Computed values

* rock salt tantalum monocarbide (#225), +3% [111] uniaxial strain: DFT (LDA) (remark: without LO-TO splitting) highest-frequency Γ mode without LO–TO splitting 559 cm^-1
* HfNb2Mo (#71): vdW-DF3-opt1 DOS within ~0.2 eV of EF 1.113 states/eV per atom, mean Fermi speed 4.267 10⁵ m/s
* Hf3Ru2Ni (#123): DFT (PBEsol) resistivity–mean free path product in the basal plane 12.07 10⁻¹⁶ Ω m², ρλ along the c-axis 8.682 10⁻¹⁶ Ω m², Hill-averaged Poisson ratio 0.322, vL (polycrystal) 4.673 km/s, transverse elastic wave velocity in the polycrystal 2.396 km/s, Debye temperature derived from elastic moduli 315.7 K
* gadolinium orthoarsenate (#141): SOGGA mean atomic volume 13.5 Å³ per atom
* WPd3Cu2 (P4/mmm): EAM (force field) (remark: doubtful: it relaxed to a cell whose proportions differ from the given one's by over 8%) shear modulus (VRH average) 39.24 GPa, Young's modulus E in the Hill approximation 108.6 GPa, C11 228.3 GPa, C12 94.96 GPa, C13 142.4 GPa, C33 185.8 GPa
* titanium tritelluride (#123): DFT (r2SCAN) mean atomic volume 28.9 Å³ per atom
* Sc2Ni2Si (#71), biaxial ε∥ = -1.5%, (001) plane: SevenNet-l3i5 (machine-learned potential) (remark: without LO-TO splitting) highest-frequency Γ mode without LO–TO splitting 419 cm^-1
* magnesium telluride (#160): DFT (LDA) mean atomic volume 32.5 Å³ per atom [experiment: MgTe (P63mc): volume 32.42 Å³/atom (diffraction)]
* RbSnAs (#156): DFT (LDA) hole effective mass (harmonic mean over directions) 0.255 m_0, shear modulus (VRH average) 17.21 GPa, Young's modulus E in the Hill approximation 43.73 GPa, C11 63.08 GPa, C12 18.27 GPa
* Ga2PSb (#12): SOGGA11 lowest Γ-point phonon frequency excluding acoustic modes (imaginary reported as negative) 85.36 cm^-1
* RbKCa2Sb2 (#99): DFT (PBEsol) mean atomic volume 38.8 Å³ per atom
* FeRh2In (#123), pressure: 3 GPa: DFT (PBEsol) lowest Γ-point phonon frequency excluding acoustic modes (imaginary reported as negative) 139.1 cm^-1